MACE-MPA-0 (machine-learned potential) gives MgLa₂CoAu (space group #123) an elastic modulus C44 of 10.70 GPa, a ν_VRH of 0.347, a longitudinal wave speed c_L in a polycrystal of 2.989 km s⁻¹, a polycrystalline transverse sound velocity of 1.447 km s⁻¹ and a θ_D from elastic constants of 162.4 K. MACE-MPA-0 (machine-learned potential) predicts that Ni₄In₂SnSb (space group #6) has an arithmetic mean of the Voigt and Reuss shear moduli of 36.66 GPa, an E_Hill of 98.40 GPa, a ν_VRH of 0.342, a longitudinal wave speed c_L in a polycrystal of 4.149 km s⁻¹, a polycrystalline transverse sound velocity of 2.033 km s⁻¹ and a θ_D from elastic constants of 267.0 K. DFT-HSE06 predicts that MgHfTiO5 (space group Cmc21) (+2.4% biaxial strain in the (001) plane) has a theoretical energy gap of 4.8 eV. sX-LDA gives LuCuO₃ (space group #57) a theoretical energy gap of 2.5 eV. rVV10 predicts that C5FeO5 (space group C2/c) (+2.4% biaxial strain in the (100) plane) has a strain energy of 0.995 meV atom⁻¹ and a ⟨σ_∥⟩ (tension positive) of 0.408 GPa. DFT-PBEsol predicts that Y4SnBiS2 (space group P2/m) has a minimum optical phonon frequency ω_min at the Γ point (imaginary modes negative) of 64.70 cm-1. DFT-HSE06 gives K2CaI4 (space group I4/mmm) a theoretical energy gap of 4.4 eV. DFT-r2SCAN predicts that Au₃NbTe₄ (space group #215) has a lattice parameter along the a axis of 6.273 Å, a crystallographic density D_x of 8.032 g/cm³ and a mean nearest-neighbour distance of 2.718 Å. DFT-HSE06 gives Ni5Al7 (space group Amm2) a theoretical energy gap of 0.0 eV. DFT-PBEsol predicts that tetragonal dimolybdenum boride (space group #140) (+1% biaxial strain in the (001) plane, other dimensions held) has a theoretical energy gap of 0.0 eV. Experiment gives unstrained Mo2B (I4/mcm) a band gap of 0 eV (a metal, no gap). vdW-DF-cx predicts that MgY₃Sn₂ (space group #123) has a mean atomic volume of 26 Å^3/atom. DFT-HSE06 predicts that MnFeZn₄ (space group #71) has a net magnetic moment μ of 1.1 Bohr magnetons per atom. DFT-r2SCAN predicts that La₄In₅O₁₃ (space group #55) has a crystallographic density D_x of 7.106 g/cm³, a mean nearest-neighbour distance of 2.218 Å, a lattice parameter along the a axis of 9.980 Å, a unit-cell edge length b of 18.11 Å, a unit-cell edge length c of 3.458 Å and a d_avg (O site to first-shell neighbours) of 2.345 Å. N12 predicts that FeCo2Pt4Ni (space group P2/m) (+1% biaxial strain in the (100) plane, other dimensions held) has a net magnetic moment μ of 1.1 Bohr magnetons per atom. MS2 gives V₂W₇ (space group #164) (remark: doubtful: it includes the strain energy of another functional's geometry) an enthalpy of formation of -0.1 eV/atom. vdW-DF3-opt2 predicts that GaGeS₃ (space group #162) has a CBM effective mass of 0.15 m0. MACE-MPA-0 (machine-learned potential) predicts that BaCa₂Sn (space group #63) (+1.6% biaxial strain in the (001) plane, other dimensions held) (remark: doubtful: it relaxed to a cell whose proportions differ from the given one's by over 8%) has a strain energy of 3.601 meV atom⁻¹ and a ⟨σ_∥⟩ (tension positive) of 0.863 GPa. DFT-r2SCAN predicts that ordered GaAs₀.₈₇₅Sb₀.₁₂₅ (space group #146) has a mean atomic volume of 22 Å^3/atom. DFT-PBEsol predicts that L12 FePt₃ (space group #221) (+0.8% uniaxial strain along [111]) (remark: not the ground state) has a net magnetic moment μ of 1.1 Bohr magnetons per atom. Measurements on unstrained FePt3 (disordered, Fm-3m) find a saturation moment per atom of 1 μB (disordered by plastic deformation, 24.9 at.% Fe). MACE-MPA-0 (machine-learned potential) predicts that HgIn₄P₄Te (space group #160) (remark: without LO-TO splitting) has a highest Γ-point phonon frequency of 322 cm-1. DFT-PBEsol predicts that In₄GaAs₃Sb₂ (space group #44) (+1.5% biaxial strain in the (010) plane) has a mean atomic volume of 24 Å^3/atom. DFT-r2SCAN gives RaSr₂Hg₆As₆ (space group #162) a crystallographic density D_x of 8.287 g/cm³, a mean nearest-neighbour distance of 2.806 Å, a lattice parameter along the a axis of 7.896 Å, a unit-cell edge length c of 7.624 Å and a mean bond length between the Hg site and its 4 nearest neighbours of 2.787 Å. DFT-r2SCAN predicts that ScCoNiGe2 (space group I-4m2) (remark: doubtful: it includes the strain energy of another functional's geometry) has an enthalpy of formation of -0.5 eV/atom. DFT-PBEsol predicts that Ag₂InSbSe₄ (space group #69) has a DOS near E_F (about ±0.4 eV) of 0.417 states/eV per atom and a ΔE relative to the I-4m2 configuration of 41.31 meV atom⁻¹.